First-principles data

Crystal, Space group, System, Method, Remark, Result, lab value
MoMnFeAl, P4mm, "+3.6% equibiaxial strain in (100), other strain components zero", LDA, -, "density of states within about 0.2 eV of the Fermi level 0.476 states/eV per atom; mean Fermi velocity 2.378 10⁵ m/s; energy relative to the unstrained cell 49.53 meV/atom; mean in-plane stress, positive in tension 17.15 GPa", -
InAlS3, R3m, +0.75% biaxial strain in the (0001) plane, r2SCAN+D3(BJ), -, computed smallest direct gap 2.390 eV, -
BaIr, R3̄m, at 8 GPa, HSE06, -, computed band gap 0.0 eV, -
AlB2-type VB2, P6/mmm, -, PBEsol+DMFT, -, largest lasting moment of a d shell in the paramagnet 0.149 μB; largest instantaneous moment of a d shell 1.762 μB; mass enhancement of the quasiparticles 1.184, -
Hf₃S₄Se₂, Cm, -, HSE06+D3(BJ), -, computed band gap 1.3 eV, -
InGaAl₂P₂Sb₂, P2, -, PBEsol, -, energy of formation -0.2 eV/atom, -
TiAgAl2, P4/mmm, -, OFR2, -, density of states within about 0.2 eV of the Fermi level 0.521 states/eV per atom; mean Fermi velocity 3.992 10⁵ m/s, -
Cd₃SSe₂, Immm, -, HSE06, doubtful: it includes the strain energy of another functional's geometry, energy of formation -0.6 eV/atom, -
Mg₃Cd₃Se₂Te₄, P3m1, biaxially strained by -0.5% in the (0001) plane, MACE-MPA-0 (machine-learned potential), -, "energy relative to the unstrained cell 0.333 meV/atom; mean in-plane stress, positive in tension -0.324 GPa", -
Sr₄N₂HI, R3̄m, -, HLE16, -, mean electronic relative permittivity 4.473; long-wavelength refractive index (mean over directions) 2.115; birefringence (extraordinary less ordinary index) -0.084, -
ScLaSi2, Amm2, -, r²SCAN, -, "density of states within about 0.2 eV of the Fermi level 0.715 states/eV per atom; mean Fermi velocity 2.769 10⁵ m/s; Drude plasma energy (mean over directions) 2.984 eV; resistivity times mean free path, ρλ (mean over directions) 19.68 10⁻¹⁶ Ω m²", -
VMn₃In₂C₂, P3m1, -, PBEsol, without LO-TO splitting, top optical phonon 687 cm-1, -
Zr2MoAu, Fm-3m, -, r²SCAN, -, volume 19 Å³/atom, -
K2PtCl4, P4/mmm, -, HSEsol, -, computed band gap 3.3 eV, -
L10 VPt, -, -, LDA, -, volume 13 Å³/atom, volume 14.08 Å³/atom (diffraction)
Pb₂GeSi₇, R3m, -, AM05, doubtful: it includes the strain energy of another functional's geometry, energy of formation 0.3 eV/atom, -
Mo₃Rh₂Ni, P6̄m2, -, HSEsol, without LO-TO splitting, top optical phonon 257 cm-1, -
RbScGeCl₆, P312, biaxially strained by -0.75% in the (101̄0) plane, r²SCAN, -, computed band gap 3.4 eV, -
Cu2CdSiS3Se, Cm, -, r2SCAN+rVV10, doubtful: it includes the strain energy of another functional's geometry, energy of formation -0.6 eV/atom, -
LaPtSi, I4₁md, biaxially strained by -0.5% in the (001) plane, HSE06, without LO-TO splitting, top optical phonon 326 cm-1, -
MgTa2O5, Cmcm, -, r²SCAN, -, volume 14 Å³/atom, -
Mg₄AgAl, I422, -, HSE06, -, computed band gap 0.0 eV, -
K2Na2TiTe4, C222, -, PBEsol, -, computed smallest direct gap 1.138 eV, -
Mg₃Sc₂Rh, P4/mmm, -, MACE-MPA-0 (machine-learned potential), -, energy of formation -0.4 eV/atom, -
cristobalite-type PNO, I2₁2₁2₁, -1.6% uniaxial strain parallel to [100], r²SCAN, without LO-TO splitting, top optical phonon 1277 cm-1, -
BiCu₂Sn₄, R3̄m, -, PBEsol, -, energy of formation 0.0 eV/atom, -
Sc₃In₃Al₂N₈, P2/m, -1% uniaxial strain parallel to [010], PBEsol, -, static permittivity 50, -
LiTaOsSi, F4̄3m, -, PBEsol, without LO-TO splitting, top optical phonon 463 cm-1, -
SiGeS₂Se₂, P3̄m1, -, RPA@r2SCAN, doubtful: it includes the strain energy of another functional's geometry, energy of formation -0.4 eV/atom, -
Ca2SeH2, I4/mmm, on the lattice of Sr2SeH2, LDA, without LO-TO splitting, top optical phonon 891 cm-1, -
HfZrSn₂S₈, I4̄m2, -, MACE-MPA-0 (machine-learned potential), -, energy of formation -0.8 eV/atom, -
SrGe₂Br₃Cl₃, Cm, -, r²SCAN, doubtful: it includes the strain energy of another functional's geometry, energy of formation -1.4 eV/atom, -